Formula  Space group  Case  Theory  Calculated energy gap [eV]  measured
Pb4SSeTe2  Pmm2  +1.6% biaxial strain in the (001) plane, other dimensions held  optB86b-vdW  0.56  -
BaCaTi2O6  No. 123  [110], [001] shear strain component = +5.4%  HSE06  3.24  -
ZrSSe  No. 11  same cell size and shape as SnSSe  LDA  0.40  unstrained ZrSSe (alloy, P-3m1): band gap = 1.32 eV (optical absorption)
wurtzite cadmium sulfide  No. 186  -  HSE06@PBE  2.11  band gap = 2.42 eV (wurtzite, at Γ)
Si5Ge3  P-43m  at 1 GPa  HSE06  1.02  -
WMoC  No. 30  ε = +3% along [100], all other strain components zero  RPBE  0.00  -
In3AlAs4  No. 8  [001], [010] shear strain component = +2.25%  PBE0  1.55  -
LiPbTiH6  No. 129  -  vdW-DF-cx  0.00  -
Rb2LiMoF6  No. 225  -  PBEsol  1.83  -
AgBiO2  No. 166  -  HSE06@PBE  1.92  -
NbRuS4  No. 14  at 5 GPa  PBEsol  0.00  -
Pb2ZrSnO6  No. 123  -  LDA  2.28  -
antifluorite magnesium stannide  No. 225  at 8 GPa  PBE  0.00  Mg2Sn (Fm-3m) at ambient pressure: band gap = 0.36 eV (indirect)
CaCdF4  No. 129  -  PBE+D3(BJ)  2.50  -
wurtzite AlSb  P63mc  +1% biaxial strain in the (11-20) plane, other dimensions held  HSE06@PBE  1.53  unstrained AlSb (zincblende, F-43m): band gap = 1.58 eV (300 K)
MnFe2Pt4Ni5  No. 47  uniaxial strain ∥ [100]: -1%  PBEsol  0.00  -